Simulation summary

[PET-OMat-S (machine-learned potential)] LaCuAg3Si2 (Amm2): formation energy = -0.31 eV/atom
[TM] ScGa2 (P6/mmm): formation energy = -0.65 eV/atom
[r2SCAN meta-GGA] Zr5TaSiC3 (P3m1): formation energy = -0.61 eV/atom
[DFT (PBEsol)] BaPd2Zn5 (Immm): formation energy = -0.33 eV/atom
[DFT-LDA] Ni3S4 (R-3m) (remark: doubtful: it includes the strain energy of another functional's geometry): formation energy = -0.52 eV/atom; vs measured: Ni3S4 (Fd-3m): formation enthalpy -301.1 kJ/mol (298.15 K, assessed value in thermochemical tables)
[rMS-RPBEl] VWS3Se (R3m) (remark: doubtful: it includes the strain energy of another functional's geometry): formation energy = -0.69 eV/atom
[DFT-LDA] AlPd3 (Pm-3m) (remark: doubtful: it includes the strain energy of another functional's geometry): formation energy = -0.62 eV/atom
[PET-MAD-S 1.6 (machine-learned potential)] B6NP5 (Pmm2): formation energy = -0.42 eV/atom
[MACE-MPA-0 (machine-learned potential)] MgBeZn2Se4 (Aem2): formation energy = -0.85 eV/atom
[optPBE-vdW] MgCdRh8Zn4Sn2 (I4/mmm): formation energy = -0.42 eV/atom
[r²SCAN+D3(BJ)] Ti2MoS4Se2 (Cm): formation energy = -1.19 eV/atom
[SCAN+rVV10] YNaPb2S4 (P2/m): formation energy = -1.36 eV/atom
[PET-OMat-S (machine-learned potential)] EuHg (Pm-3m), relaxed from the CsCl structure type: formation energy = -0.58 eV/atom
[DFT (PBEsol)] LiHg2TlO4 (I-42m): formation energy = -0.71 eV/atom
[optB86b-vdW] PbZrSi2O7 (C2) (remark: doubtful: it includes the strain energy of another functional's geometry): formation energy = -2.87 eV/atom
[r²SCAN+D4] CuAlOTe (P4/nmm) (remark: doubtful: it includes the strain energy of another functional's geometry): formation energy = -1.12 eV/atom
[DFT (PBEsol)] Sc2PBi (P6_3/mmc): formation energy = -1.15 eV/atom
[DFT (PBEsol)] AgAlSiTe2Se2 (C2), C2 order with 33% unlike pairs: formation energy = -0.31 eV/atom
[DFT-LDA] MgTiZnGa (Pmmm): formation energy = -0.30 eV/atom
[DFT (PBEsol)] HfSnPtTe6 (Cm): formation energy = -0.39 eV/atom
[HSE06 hybrid DFT] Rh4NiCu5 (P3m1) (remark: doubtful: it includes the strain energy of another functional's geometry): formation energy = 0.03 eV/atom
[PET-OMat-S (machine-learned potential)] PtNi7 (P-6m2): formation energy = 0.00 eV/atom
[r2SCAN meta-GGA] Pd10SeS7 (P1): formation energy = -0.35 eV/atom
[DFT-LDA] ScSbTe (P4/nmm): formation energy = -0.93 eV/atom